We ran PBEsol on TaSiC2 (space group P63mc) and found that its V/N is 12.2 Å³/atom. We ran MACE-MPA-0 (machine-learned potential) on monoclinic AuAgInSn (space group P2/m) (2 + 2 superlattice) (remark: doubtful: it relaxed to a cell whose proportions differ from the given one's by over 8%) and found that its V/N is 23.7 Å³/atom. We ran PBEsol on trigonal AgAuNi2Pd2Sn2 (space group P3m1) (1 + 1 superlattice) and found that its V/N is 17.8 Å³/atom. When AgCu3Ni2Al2 (space group Pmm2) is calculated with SevenNet-l3i5 (machine-learned potential), the V/N is 12.8 Å³/atom. Measurements on BaZrO3 (Pm-3m) find a volume of 14.73 Å³/atom (diffraction). We ran PET-OMat-S (machine-learned potential) on cubic perovskite BaZrO3 and found that its V/N is 15.2 Å³/atom. As measured, HgSe (F-43m) has a volume of 28.07 Å³/atom (diffraction). When wurtzite HgSe is calculated with PET-OMAD-S+D3(BJ) (machine-learned potential), the V/N is 27.9 Å³/atom. We ran MACE-MPA-0 (machine-learned potential) on orthorhombic PbSnSTe (space group Pmm2) and found that its V/N is 31.8 Å³/atom. We ran r2SCAN on tetragonal LiSc (space group P4/mmm) (3 + 3 superlattice) and found that its V/N is 22.6 Å³/atom. We ran MACE-MPA-0 (machine-learned potential) on AlBSb2 (space group P-4m2) and found that its V/N is 23.8 Å³/atom. We ran PBEsol on monoclinic PbGePAs (space group Cm) and found that its V/N is 21.7 Å³/atom. In the lab, HfSi (Pnma) shows a volume of 16.97 Å³/atom (diffraction). When FeB-type HfSi (space group Pnma) is calculated with r2SCAN, the V/N is 16.9 Å³/atom. When Ta2AsP (space group Cm) is calculated with PBE, the V/N is 16.8 Å³/atom.